DFT results

Calculations on ScAuSi in F-43m with DFT-LDA yield an average volume per atom of 18.7 Å³ per atom. In the lab, ScAuSi (P-6m2) shows a volume of 17.42 Å³/atom (diffraction).
With MS2, we obtain for GaSb (at 2 GPa) an average volume per atom of 27.5 Å³ per atom.
With PET-OMAD-S+D3(BJ) (machine-learned potential), we obtain for Li2O in Fm-3m, #225 an average volume per atom of 7.6 Å³ per atom. As measured, it has a volume of 8.22 Å³/atom (diffraction).
Calculations on T2-MgAl2C2 with GGA-PBEsol yield an average volume per atom of 11.4 Å³ per atom. In experiments on MgAl2C2 (P-3m1), the volume is 11.49 Å³/atom (298 K, diffraction).
With r2SCAN+D3(BJ), we obtain for CdHgSSe in P3m1, #156 an average volume per atom of 27.1 Å³ per atom.
With vdW-DF2, we obtain for TiSb2 in I4/mcm, #140 (+1% biaxial strain in the (001) plane) an average volume per atom of 25.3 Å³ per atom. Experiment gives unstrained TiSb2 (I4/mcm) a volume of 21.42 Å³/atom (293 K, diffraction).
With DFT-LDA, we obtain for rock-salt RbF in Fm-3m, #225 (at 2 GPa) an average volume per atom of 19.6 Å³ per atom. In experiments on RbF (Fm-3m) at ambient pressure, the volume is 22.43 Å³/atom (diffraction).
Calculations on hexagonal Li3P in P63/mmc with r2SCAN meta-GGA yield an average volume per atom of 14.5 Å³ per atom. In experiments on it, the volume is 14.63 Å³/atom (167 K, diffraction).
Calculations on NaCl-type CaSe with GGA-PBEsol yield an average volume per atom of 25.2 Å³ per atom.
With GGA-PBEsol, we obtain for antifluorite Rb2Te an average volume per atom of 50.1 Å³ per atom.
With GFN1-xTB (tight binding), we obtain for Cu (at 8 GPa) an average volume per atom of 12.8 Å³ per atom. Measurements on Cu (Fm-3m) at ambient pressure find a volume of 11.50 Å³/atom (diffraction).
With DFT-LDA, we obtain for CaGe2 in I4/mmm, #139 an average volume per atom of 23.0 Å³ per atom.
Calculations on TaNbN in P4/nmm, #129 with GGA-PBE yield an average volume per atom of 13.3 Å³ per atom.
With PET-OMAD-S (machine-learned potential), we obtain for GaAs (+2.4% uniaxial strain along [110]) an average volume per atom of 23.0 Å³ per atom. In the lab, unstrained GaAs (F-43m) shows a volume of 22.59 Å³/atom (diffraction).
With PBE+D3(BJ), we obtain for Sr3MgO4 in Pm-3m an average volume per atom of 15.7 Å³ per atom.
Calculations on B11 ZrAg in P4/nmm (at 12 GPa) with MACE-MPA-0 (machine-learned potential) yield an average volume per atom of 18.4 Å³ per atom. Experiment gives ZrAg (P4/nmm) at ambient pressure a volume of 19.85 Å³/atom (diffraction).
Calculations on α-Mg (+1.5% biaxial strain in the (10-10) plane) with PET-OMAD-S (machine-learned potential) yield an average volume per atom of 22.8 Å³ per atom. In experiments on unstrained Mg (P63/mmc), the volume is 23.79 Å³/atom (diffraction).
With GGA-PBEsol, we obtain for inverse perovskite K3AuO (-1% biaxial strain in the (001) plane) an average volume per atom of 27.6 Å³ per atom. When unstrained K3AuO (Pm-3m) is measured, the volume is 28.78 Å³/atom (diffraction).
With GGA-PBE, we obtain for antifluorite Na2Te an average volume per atom of 33.1 Å³ per atom. In experiments on it, the volume is 32.60 Å³/atom (diffraction).
Calculations on ZnSe in Fm-3m, #225 with PET-OMat-S (machine-learned potential) yield an average volume per atom of 19.5 Å³ per atom. Experiment gives ZnSe (F-43m) a volume of 22.55 Å³/atom (diffraction).
With GGA-PBEsol, we obtain for antifluorite Rb2S in Fm-3m (+2.25% uniaxial strain along [001]) an average volume per atom of 37.6 Å³ per atom. When unstrained Rb2S (Fm-3m) is measured, the volume is 37.31 Å³/atom (diffraction).
Calculations on hexagonal VB2 with GGA-PBEsol yield an average volume per atom of 7.7 Å³ per atom. Experiment gives VB2 (P6/mmm) a volume of 7.82 Å³/atom (diffraction).
Calculations on B2 AuZn (at 20 GPa) with CHGNet 0.3.0 (machine-learned potential) yield an average volume per atom of 14.4 Å³ per atom. Measurements on AuZn (Pm-3m) at ambient pressure find a volume of 15.58 Å³/atom (diffraction).
Calculations on trigonal Mg3Sb2 with GGA-PBEsol yield an average volume per atom of 25.8 Å³ per atom. Measurements on Mg3Sb2 (P-3m1) find a volume of 26.18 Å³/atom (diffraction).
Calculations on AgHgS in Cmcm, #63 with r2SCAN meta-GGA (remark: doubtful: it relaxed to a cell whose proportions differ from the given one's by over 8%) yield an average volume per atom of 26.1 Å³ per atom.
With PET-OMAD-S (machine-learned potential), we obtain for face-centered tetragonal In (+3% uniaxial strain along [100]) an average volume per atom of 25.7 Å³ per atom. Experiment gives unstrained In (I4/mmm) a volume of 26.02 Å³/atom (diffraction).
Calculations on rock-salt SrSe with DFT-LDA yield an average volume per atom of 28.9 Å³ per atom. Experiment gives it a volume of 30.23 Å³/atom (diffraction).
With DFT-LDA, we obtain for NaLi3S2 in Pn-3m, #224 an average volume per atom of 17.0 Å³ per atom.
Calculations on CaMg2Sb2 in P-3m1 (at 2 GPa) with DFT-LDA yield an average volume per atom of 26.1 Å³ per atom. Measurements on CaMg2Sb2 (P-3m1) at ambient pressure find a volume of 28.51 Å³/atom (diffraction).
With GGA-PBEsol, we obtain for rutile-type OsO2 an average volume per atom of 10.5 Å³ per atom. In experiments on it, the volume is 10.75 Å³/atom (diffraction).
With PET-OMat-S+D3(BJ) (machine-learned potential), we obtain for CaMg2N2 in P-3m1, #164 (-2.4% biaxial strain in the (0001) plane) an average volume per atom of 12.5 Å³ per atom.
Calculations on Au with vdW-DF2 yield an average volume per atom of 19.9 Å³ per atom. Measurements on Au (Fm-3m) find a volume of 16.96 Å³/atom (diffraction).